Calculated properties

Ga2CuLi4SbS8 (space group P-42m) was studied in r2SCAN+rVV10, where its shear elastic modulus equals 22 GPa and its tensile modulus equals 58 GPa.
Within r²SCAN, IrNiTbAs2(100) (space group P4/nmm) (NM calculation) is found to have an E_surf of 1.1 J/m^2.
In the lab, BiOCl (P4/nmm) shows a density of 7.72 g/cm³ (bismoclite). Within r2SCAN+D4, tetragonal BiOCl (space group P4/nmm) is found to have a crystallographic density D_x of 7.70 g/cm³ and an energy relative to the most stable decomposition products of -112 meV per atom.
SnAl4InRh6(001) (space group P4/mmm) was studied in RPA, on RPBE's structures, where its CO adsorption energy (RPA) equals -1.70 eV.
Within the study of doping limits (r2SCAN, against HSE06's band edges), olivine-type Ca2GeS4 is found to have a p-type Fermi level limit above E_v of 0.39 eV and an n-type doping limit below the CBM of 0.63 eV.
Within r²SCAN, K4F3 (space group R-3m) is found to have a crystallographic density D_x of 2.10 g/cm³, an E_coh of 3.32 eV/atom and a N(E_F) of 0.09 per eV per atom.
Within r²SCAN, a single copper impurity atom in Os3Ru (space group P63/mmc) is found to have a dissolution energy of copper of 1.21 eV, an E_sol(Cu) at the solubility limit of 1.21 eV, a Cu solute misfit volume ΔV of -1.4 Å^3 and an excess of the dissolution enthalpy at saturation over its element-referenced value of 0.00 eV.
Cd12Hg2GdLiS16 (space group Cm) was studied in r2SCAN+rVV10, where its enthalpy of formation equals -0.8 eV/atom.
Within r²SCAN, Ti4Ge2N3 (space group Cmce) is found to have a magnetic moment per atom of 0.0 μ_B/atom.
KBiTe2 (space group Fd-3m) was studied in r²SCAN, where its shear elastic modulus equals 17 GPa and its tensile modulus equals 44 GPa.
Within r2SCAN+rVV10, Li4Ba2SrBi4 (space group Immm) is found to have a V/N of 29 Å³/atom.
IrSr3O6 (space group P21/c) was studied in r2SCAN+rVV10, where its maximum local moment m_max equals 1.19 μ_B, its μ_0M_s equals 0.00 T and its energy by which FM order is favored over the best competing order equals -29 meV per magnetic atom.
Within r²SCAN, the (103) surface of ZrMnAl (space group Imma) is found to have an E_surf of 1.9 J/m^2.
Within r2SCAN+rVV10, Cu_i in ZrHfInLiS6 (space group C2/c) is found to have a volume change on inserting one Cu atom of -2.9 Å^3 and a ΔM_tot of the cell on adding one Cu atom of 0.00 μ_B.
Within r²SCAN, MgDy(210) (space group Pm-3m) is found to have an E_surf of 1.1 J/m^2.
Within r2SCAN+rVV10, Ge2TeSe(001) (space group P21/m) is found to have an E_surf of 0.2 J/m^2.
Within RPBE, InCd5Cu2S8(110) (space group Pm) is found to have a ΔE_COOH* (RPBE) of -0.51 eV, a ΔE_HCOO* (RPBE) of 0.31 eV and a COOH adsorption energy minus HCOO adsorption energy using the RPBE functional of -0.82 eV.
Within HSE, Ca3NaGeSe3 (space group I-43m) is found to have a calculated band gap of 2.1 eV.
Within r²SCAN, Bi3RuMg4Na4 (space group P-1) is found to have a B_0 of 26 GPa.
rock-salt TaC (space group Fm-3m) (face: (1 1 1), rich: C) was studied in r²SCAN, where its surface energy of the most stable (111) termination in the C-rich limit equals 3.31 J/m^2 and its work function Φ of the lowest-energy (111) surface termination at the C-rich limit equals 4.86 eV.
Within r²SCAN, W4Cd3Se8Cl6 (space group P312) is found to have a magnetic moment per atom of 0.0 μ_B/atom.
Ni9Fe3Mg2P7 (space group P-6) was studied in r²SCAN, where its magnetic moment per atom equals 0.0 μ_B/atom.
Within r2SCAN+rVV10, CrBeO4 (space group P3121) is found to have a crystallographic density D_x of 2.84 g/cm³, an energy relative to the most stable decomposition products of -2 meV per atom and an E_coh of 5.32 eV/atom.
CaSrBaLi4Si2N6 (space group P1) was studied in r²SCAN, where its V/N equals 13 Å³/atom.
La2ZrO5 (space group Pnma) was studied in HSE, where its magnetic moment per atom equals 0.0 μ_B/atom.
Bi8Nb16Ta28Cs (space group P4/mmm) was studied in r²SCAN, where its mean specific surface energy of the Wulff polyhedron equals 0.33 J/m^2, its largest {hkl} Wulff area fraction equals 86 %, its flatness of the minimum-surface-energy crystal shape equals 11.29, its elongation of the Wulff shape equals 1 and its equilibrium morphology sphericity equals 0.41.
Experiment gives PbO (P4/nmm) a volume of 19.63 Å³/atom (78 K, diffraction). Within optB86b-vdW, α-PbO (space group P4/nmm) is found to have a V/N of 20 Å³/atom.
CoFe2Re2WP3 (space group Pnma) was studied in r²SCAN, where its magnetic moment per atom equals 0.0 μ_B/atom.
Within r2SCAN, with faces that a learned potential relaxed and DFT didn't, Ge3N4 (space group I-43d) is found to have a formation energy of a 5 nm nanoparticle from MLIP-relaxed slabs (no DFT relaxation) of 0.100 eV/atom.
Al2MgGe2 (space group P-3m1) was studied in r²SCAN, where its enthalpy of formation equals -0.1 eV/atom.
U3V2O23Se3 (space group C2) was studied in r2SCAN+rVV10, where its crystallographic density D_x equals 5.02 g/cm³, its energy relative to the most stable decomposition products equals 30 meV per atom and its E_coh equals 5.33 eV/atom.
H_i in Mo3W28N48 (space group P31m) was studied in r²SCAN, where its binding energy of a single interstitial H atom equals 2.25 eV, its volume change on inserting one H atom equals 0.0 Å^3 and its ΔM_tot of the cell on adding one H atom equals -1.45 μ_B.